DFT results

1. Pt8AgAu (P2/m): HISS V/N 15.4 Å3/atom
2. ZrInN2 (P4/nmm): DFT-r2SCAN V/N 12.4 Å3/atom
3. MnTiBa2Se6, (10-10) thin film, thickness ≈ 12 Å: DFT-HSE06 (remark: not the ground state; doubtful) calculated bandgap energy 0.22 eV
4. TiHf2S4Se2 (P-3m1): DFT (LDA) elastic constant C33 63.19 GPa, elastic constant C44 19.45 GPa, Poisson's ratio (Voigt–Reuss–Hill average) 0.217
5. PtRu (R-3m), Ag(Ru) center, substitution level 1/16: DFT-PBEsol length of lattice vector a 2.724 Å, c lattice constant 13.30 Å, mean dopant-site bond length (CN = 12) 2.774 Å, atomic volume change ΔΩ/Ω0 0.661 %
6. Zr3C2 (R-3m), neutral C vacancy, 35-atom cell, C-rich: DFT-PBEsol defect formation energy 2.47 eV
7. Zn5Ag2Ir (C2/m), Ag(Ir)^0 center, 32-atom supercell: DFT-r2SCAN average outward breathing displacement of the defect's nearest neighbours 0.066 Å, largest displacement of a host atom 0.087 Å
8. PtAu4Ag4 (I4/mmm): EAM (force field) (remark: without LO-TO splitting) highest Γ-point phonon frequency 169 cm-1
9. Ga2Mn (P4/mmm): DFT-PBEsol electronic DOS in a window of about ±0.4 eV centered on the Fermi energy 0.529 states/eV per atom, degree of spin polarisation around EF 0.51 %, largest on-site spin moment 1.433 Bohr magnetons
10. PtAg3F7 (Cm), Vac(F)^0 center (site 2 of 5), 33-atom supercell: vdW-DF-C09 total magnetization of the cell 1 Bohr magnetons, largest on-site spin moment 0.363 Bohr magnetons
11. Zn3Mn3Ba3Se8S (Cm), distant dopant pair: TASK (remark: not the ground state) total magnetization of the cell 29.99 Bohr magnetons, largest on-site spin moment 4.596 Bohr magnetons
12. Mn2CoGa (F-43m), Cr substituting for Ga, 1 in 8: DFT-r2SCAN (remark: doubtful: the run may have ended in a false, metastable or unconverged electronic or spin state) substitutional energy 1.42 eV
13. SnCu3 (P63/mmc), (10-10) slab, t_film = 14.3 Å: DFT-HSE06 calculated bandgap energy 0.00 eV [expt.: bulk SnCu3 (Cmcm): band gap = 0 eV (metallic, no gap)]
14. GaAg2AuLa4 (R-3m), (11-20) slab, t_film = 7.9 Å: r2SCAN+SOC calculated bandgap energy 0.00 eV
15. SnIr2LaSb (Cmme): DFT-HSE06 electronic DOS in a window of about ±0.4 eV centered on the Fermi energy 0.407 states/eV per atom
16. Zr3Lu4O12 (P1): DFT-r2SCAN E_f -3.83 eV/atom
17. NiTa2O6 (P42/mnm), Si substituting for Ni, 1 in 4: AM05 total magnetization of the cell 4 Bohr magnetons, largest on-site spin moment 1.317 Bohr magnetons
18. L12 InPt3 (Pm-3m), Fe(In) center, substitution level 1/8: DFT-HSE06 (remark: doubtful) total magnetization of the cell 10.05 Bohr magnetons
19. V3Cr5 (Im-3m), neutral V-on-Cr antisite (next to 8 Cr), 32-atom cell: rVV10 electronic DOS in a window of about ±0.4 eV centered on the Fermi energy 0.841 states/eV per atom
20. CrMgF6 (P312): DFT-HSE06 calculated energy separation between the highest filled and lowest empty states 2.941 eV, largest on-site spin moment 1.746 Bohr magnetons
21. GdYPd6In (P3m1): DFT-HSE06 Gd2Pd6In–Y2Pd6In mixing energy (P-3m1 endmembers as reference) 0.369 meV per atom, Poisson's ratio (Voigt–Reuss–Hill average) 0.405, longitudinal wave velocity of the polycrystalline aggregate 3.815 km/s, polycrystalline transverse sound velocity 1.524 km/s, Debye temperature (elastic) 192.7 K
22. MoO2Cl2 (molybdenum dichloride dioxide), H(O) center (site 2 of 2) in a sheet, substitution level 1/8: r2SCAN+rVV10 total magnetization of the cell 1 Bohr magnetons
23. ZnCo8Zr3 (Cm), Co(Zr)^0 center (next to 12 Co and 4 Zr), 36-atom supercell: r2SCAN+rVV10 electronic DOS in a window of about ±0.4 eV centered on the Fermi energy 0.865 states/eV per atom, degree of spin polarisation around EF -42.84 %, total magnetization of the cell 32.5 Bohr magnetons, largest on-site spin moment 1.795 Bohr magnetons
24. MoSc5N6 (C2/m), (010) slab, t_film = 14.0 Å: HSE12s electronic DOS in a window of about ±0.2 eV centered on the Fermi energy 0.379 states/eV per atom
25. La3Ni2Ge2 (Immm), (010) surface, 8.6 Å film: DFT-PBEsol electron work function 2.75 eV
26. Al2MgSe3S (Cm): DFT-HSE06 density 3.374 g/cm^3, mean NN distance 2.357 Å, length of lattice vector a 7.654 Å, b-axis length 7.570 Å, c lattice constant 6.992 Å, angle β between the conventional lattice vectors a and c 122.5 °
27. AlWO4 (C2/m), Re(W) center, substitution level 1/6: DFT (LDA) total magnetization of the cell 1 Bohr magnetons, largest on-site spin moment 0.543 Bohr magnetons
28. M-fergusonite lutetium niobate, La(Lu) center, substitution level 1/4: WC calculated largest energy gap near the Fermi level 3.588 eV, calculated energy separation between the highest filled and lowest empty states 3.588 eV
29. Ti4AuC2As (P-6m2), neutral C vacancy, 32-atom cell, from the pure elements: OFR2 (remark: doubtful: it includes the strain energy of another functional's geometry) defect formation energy 2.89 eV
30. Ni3CoHf2Si4 (P-4m2): DFT-PBEsol electronic DOS in a window of about ±0.4 eV centered on the Fermi energy 0.592 states/eV per atom, degree of spin polarisation around EF 1.17 %, largest on-site spin moment 0.332 Bohr magnetons
31. Ga2Pd2La (P4/nmm), (100) slab, t_film = 6.6 Å: DFT-r2SCAN electronic DOS in a window of about ±0.2 eV centered on the Fermi energy 0.524 states/eV per atom
32. InSc4Y2N7 (C2/m), Y(Sc)^0 center (site 2 of 2), 42-atom supercell, referenced to the pure elements: DFT-r2SCAN defect formation energy 0.54 eV